{"formula": "Hg₄Te₃Se", "sg": "P4̄3m", "xc": "DFT-PBEsol", "lattice constant a [Å]": 6.426}
{"formula": "PbSiGe2", "sg": "P-4m2", "case": "Ga substituting for Pb, 25% Ga", "xc": "DFT-PBE", "lattice constant a [Å]": 4.130, "lattice constant c [Å]": 6.082, "mean dopant–neighbour distance over the 4 closest atoms [Å]": 2.518, "ΔV/V (per-atom volumes) [%]": -4.080}
{"formula": "ZrN", "sg": "P63/mmc", "case": "P substituting for N, 25% P", "xc": "DFT-PBE", "lattice constant a [Å]": 3.272, "lattice constant c [Å]": 6.056, "mean dopant–neighbour distance over the 6 closest atoms [Å]": 2.604, "ΔV/V (per-atom volumes) [%]": 11.28}
{"formula": "fcc In", "xc": "DFT-PBEsol", "lattice constant a [Å]": 4.683, "density [g/cm3]": 7.424, "mean NN distance [Å]": 3.312, "average distance d_avg from In to the 12 nearest atoms [Å]": 3.312, "experiment": "In (A6, I4/mmm): density 7.31 g/cm³ (298 K)"}
{"formula": "β-Li₃PO₄", "sg": "Pmn2₁", "case": "Mn dopant on a Li site (site 1 of 2), 8.33% Mn", "xc": "DFT-r2SCAN", "lattice constant a [Å]": 6.186, "cell parameter along the b axis [Å]": 5.241, "lattice constant c [Å]": 4.856, "mean dopant–neighbour distance over the 4 closest atoms [Å]": 2.127, "ΔV/V (per-atom volumes) [%]": 3.334}
{"formula": "Hf₂TiS₆", "sg": "C2/m", "xc": "r2SCAN+D3(BJ)", "lattice constant a [Å]": 13.14, "cell parameter along the b axis [Å]": 3.557, "lattice constant c [Å]": 8.450}
{"formula": "LaIr₃", "sg": "C2/m", "xc": "DFT-PBEsol", "lattice constant a [Å]": 9.258, "cell parameter along the b axis [Å]": 5.345, "lattice constant c [Å]": 9.318}
{"formula": "YSc₃B₈", "sg": "P6/mmm", "case": "S dopant on a B site (site 1 of 2), 1 in 16", "xc": "DFT-r2SCAN", "lattice constant a [Å]": 6.390, "lattice constant c [Å]": 3.676, "mean dopant–neighbour distance over the 3 closest atoms [Å]": 1.973, "ΔV/V (per-atom volumes) [%]": 1.834}
{"formula": "cubic Laves phase YRh₂", "xc": "DFT-PBEsol", "lattice constant a [Å]": 7.442, "experiment": "a = 7.489 Å (C15 (MgCu2 type))"}
{"formula": "Mo₄S₄SeTe₃", "sg": "P3m1", "case": "vanadium dopant on a Mo site (next to 6 S), 8.33% V", "xc": "PBE+D3(BJ)", "lattice constant a [Å]": 3.291, "lattice constant c [Å]": 25.38, "mean dopant–neighbour distance over the 6 closest atoms [Å]": 2.378, "ΔV/V (per-atom volumes) [%]": -0.632}
{"formula": "Ta₂Se₅", "sg": "C2/m", "xc": "PBE+D3(BJ)", "remark": "doubtful", "lattice constant a [Å]": 15.46}
{"formula": "Y₂Sc₃N₅", "sg": "Immm", "case": "C dopant on a N site (next to 4 Sc and 2 Y), 20% C", "xc": "DFT-r2SCAN", "lattice constant a [Å]": 3.304, "cell parameter along the b axis [Å]": 4.727, "lattice constant c [Å]": 16.73, "mean dopant–neighbour distance over the 6 closest atoms [Å]": 2.379, "ΔV/V (per-atom volumes) [%]": 2.394}
{"formula": "L11 NiCu", "sg": "R-3m", "xc": "DFT-PBEsol", "lattice constant a [Å]": 2.474, "lattice constant c [Å]": 12.20, "density [g/cm3]": 9.419, "mean NN distance [Å]": 2.474, "minimum interatomic distance [Å]": 2.474}
{"formula": "t-ZrO₂", "case": "Cl dopant on an O site, 1 in 16", "xc": "DFT-PBEsol", "lattice constant a [Å]": 3.643, "lattice constant c [Å]": 5.397, "mean dopant–neighbour distance over the 2 closest atoms [Å]": 2.417, "ΔV/V (per-atom volumes) [%]": 7.562}
{"formula": "Ta2C", "sg": "I4/mcm", "xc": "DFT-r2SCAN", "lattice constant a [Å]": 5.526, "lattice constant c [Å]": 5.080, "density [g/cm3]": 16.01, "mean NN distance [Å]": 2.405, "average distance d_avg from C to the 10 nearest atoms [Å]": 2.432, "experiment": "Ta2C (hexagonal): density 15.1 g/cm³ (298 K)"}
{"formula": "Ti₂Ga", "sg": "P6₃/mmc", "case": "Sn dopant on a Ga site, 1 in 12", "xc": "DFT-PBE", "lattice constant a [Å]": 4.547, "lattice constant c [Å]": 5.485, "mean dopant–neighbour distance over the 11 closest atoms [Å]": 2.883, "ΔV/V (per-atom volumes) [%]": 1.205}
{"formula": "NbSnS2", "sg": "P63/mmc", "xc": "DFT-PBE", "lattice constant a [Å]": 3.351, "lattice constant c [Å]": 17.58, "experiment": "a = 3.324, c = 17.37 Å (hexagonal, Sn-intercalated NbS2)"}
{"formula": "HgCdSTe", "sg": "P3m1", "xc": "DFT-PBEsol", "lattice constant a [Å]": 4.355, "lattice constant c [Å]": 7.167, "density [g/cm3]": 6.667, "mean NN distance [Å]": 2.614, "minimum interatomic distance [Å]": 2.547}
{"formula": "ScHf5", "sg": "P-62m", "xc": "DFT-PBEsol", "lattice constant a [Å]": 5.490, "lattice constant c [Å]": 4.975}
{"formula": "AgNiAl", "sg": "I4mm", "xc": "DFT-PBE", "lattice constant a [Å]": 3.002, "lattice constant c [Å]": 9.443}
{"formula": "Hg6Si2O7", "sg": "C2/m", "xc": "DFT-PBEsol", "lattice constant a [Å]": 11.84, "cell parameter along the b axis [Å]": 7.597, "lattice constant c [Å]": 6.025, "experiment": "a = 11.725, b = 7.698, c = 5.967 Å (Guinier X-ray powder diffraction, on the paper's own axes)"}
{"formula": "Ru₂Ni", "sg": "P3̄m1", "case": "Co dopant on a Ru site, 25% Co", "xc": "DFT-PBEsol", "lattice constant a [Å]": 2.600, "lattice constant c [Å]": 6.197, "mean dopant–neighbour distance over the 12 closest atoms [Å]": 2.545, "ΔV/V (per-atom volumes) [%]": -3.807}
{"formula": "CaN₂", "case": "(100)-oriented film, about 9 Å thick", "xc": "DFT-PBE", "lattice constant a [Å]": 3.614, "cell parameter along the b axis [Å]": 5.965, "mean NN distance [Å]": 1.625, "thickness d from the bottommost to the topmost atom [Å]": 7.415}
{"formula": "W₂Mo₂S₃Se₅", "sg": "P3m1", "case": "Sb dopant on a Mo site (next to 6 Se), 1 in 6", "xc": "PBE+D3(BJ)", "lattice constant a [Å]": 3.261, "lattice constant c [Å]": 25.07, "mean dopant–neighbour distance over the 6 closest atoms [Å]": 2.715, "ΔV/V (per-atom volumes) [%]": 2.092}